Calculated properties

crystal & space group & lab value & method & result \\
\hline
Bi2MnTe4 & R-3m & ordered moment 4.04 μB (for Mn, 10 K, neutron powder diffraction) & HSEsol & μ$_{spin}$(Mn) 4.56 μB \\
Cu$_{12}$Sb$_4$S$_{13}$ & I-43m & formation enthalpy -929 kJ/mol (at 298 K, by electromotive force measurements) & PBE+D3 & E$_{form}$ -0.22 eV atom⁻¹ \\
antifluorite Be$_2$B & Fm-3m & - & r2SCAN & E (polycrystalline average) 282 GPa; isotropic Poisson's ratio 0.180; elastic stiffness constant C$_{11}$ 270 GPa; elastic stiffness constant C$_{12}$ 85.6 GPa; elastic stiffness constant C$_{13}$ 85.6 GPa; elastic stiffness constant C$_{33}$ 270 GPa \\
OsSe2 & Pa-3 & a = 5.945 Å (pyrite type) & PBEsol & length of lattice vector a 5.938 Å \\
hcp Ru & - & bulk modulus 320.8 GPa (300 K) & r2SCAN+D4 & bulk modulus 346 GPa \\
CoSn-type RhPb & - & formation enthalpy -33 kJ/mol (high-temperature direct synthesis calorimetry) & PET-OMat (a learned potential that was trained on PBE), at its own relaxed structure and not DFT's & E$_{form}$ -0.07 eV atom⁻¹ \\
HfRh & Pm-3m & formation enthalpy -192 kJ/mol (give or take 0.023) & SCAN & E$_{form}$ -0.94 eV atom⁻¹ \\
BiNbO4 & Pnna & - & PBE0 & E$_{form}$ -2.17 eV atom⁻¹ \\